Calculated properties

Formula; Symmetry; System; Theory; Remark; Result; experiment
In3Al2GaN6; P31m; -; HSEsol; doubtful: it includes the strain energy of another functional's geometry; mixing energy relative to InGaN2 and InAlN2 in the P3m1 structure -1.160 meV/atom; -
ordered In0.75Ga0.25P; Amm2; In-site Sn (site 2 of 2), 1 in 12; DFT (PBEsol); -; "unit-cell edge length a 4.081 Å; cell length b 8.237 Å; c lattice constant 11.51 Å; average distance from the dopant site to its 4 nearest neighbors 2.543 Å; ΔV_atom/V_atom 0.682 %"; -
Li2AgSb; Cmcm; Sb-site Ge, 1 in 8; WC; doubtful; "net spin magnetization integrated over the cell 0.498 Bohr magnetons; largest atomic spin magnetic moment 0.137 Bohr magnetons"; -
ZnTe; F-43m; (110) surface, 6.6 Å film; PBE+D3(BJ); doubtful: it includes the strain energy of another functional's geometry; surface energy 0.47 J m-2; surface energy 0.56 J/m² ((110) face, fracture energy, fracture experiments)
PdNiSi2; Pmc21; -; DFT (PBE); -; formation energy from the elements -0.51 eV per atom; -
rock-salt NaCl; Fm-3m; (110) facet, 10.0 Å film; PBE+D3; -; conduction band minimum below the vacuum level 1.99 eV; NaCl (rock salt, Fm-3m): electron affinity 0.5 eV (single crystal, from lowering of Na work function at Na colloids in NaCl, photoconductivity versus photoemission threshold)
LaLuTaAsO8; Cm; -; DFT (PBEsol); doubtful; orientationally averaged effective hole mass (harmonic average) 3.528 m₀; -
HfSnS2Se2; P2/m; sheet, 2 layers; MS2; -; calculated VBM–CBM gap 0.00 eV; -
Pd; Fm-3m; -; DFT (PBE); -; "unit-cell edge length a 3.946 Å; density ρ 11.50 g/cm3; mean nearest-neighbor separation 2.790 Å; shortest interatomic distance d_min 2.790 Å"; a = 3.89 Å (fcc), density 12 g/cm³ (cubic, 293 K)
beta-Ge3N4; P63/m; (0001) surface, 4.7 Å film; DFT (PBE); -; valence band maximum below the vacuum level 6.11 eV; -
SbI3Cl8; P-1; -; PBE+D3(BJ); -; "unit-cell edge length a 7.093 Å; cell length b 7.114 Å; c lattice constant 7.687 Å"; a = 7.09 Å (single crystal, single-crystal X-ray diffraction, on the paper's own axes)
CaLaCu4Ge4; C2/m; (010) surface, 4.2 Å film; DFT (PBE); -; density of states N(E) averaged over approximately E_F ± 0.2 eV 0.585 states/eV per atom; -
LaY3O6; P3m1; (11-20) facet, 7.4 Å film; DFT (PBEsol); -; valence band maximum below the vacuum level 4.28 eV; -
diarsenic triselenide (As2Se3); -; ultrathin sheet; hybrid DFT (HSE06); -; valence band maximum below the vacuum level 6.04 eV; -
zinc-blende GaN; F-43m; -; DFT (PBE); -; atomic volume 11.8 Å³ per atom; GaN (P63mc): volume 11.52 Å³/atom (diffraction)
TiSnS4; Imma; (110) facet, 10.2 Å film; DFT (PBE); -; valence band maximum below the vacuum level 6.27 eV; -
Bi3SbTe6; Pm; ultrathin sheet, 1 layer; PBE+D3; -; cleaving energy 0.34 J m-2; -
hexagonal tantalum diboride; -; neutral B vacancy defect, under +0.75% of biaxial strain in the (0001) plane, 24-atom cell; DFT (r2SCAN); -; density of states N(E) averaged over approximately E_F ± 0.4 eV 0.255 states/eV per atom; -
PtPdGeSi; P21/m; -; DFT (PBEsol); -; density of states N(E) averaged over approximately E_F ± 0.2 eV 0.255 states/eV per atom; -
PtNi3Al4; Cmmm; -; PET-OMat-S (machine-learned potential); -; bulk elastic modulus 164 GPa; -
Li2AgCd; F-43m; (100) facet, 11.4 Å film; rev-vdW-DF2; -; electron work function 3.91 eV; -
CdTa2O6; C2/m; -; DFT (PBEsol); -; atomic volume 13.3 Å³ per atom; -
Na2CdSnS4; I-42m; (001) facet, 6.6 Å film; DFT (PBEsol); -; surface energy 0.67 J m-2; -
GeSb2Se4; -; neutral Sb vacancy defect (site 1 of 2) in a sheet, 28-atom cell, from the pure elements; rev-vdW-DF2; doubtful; formation energy E_f 0.96 eV; -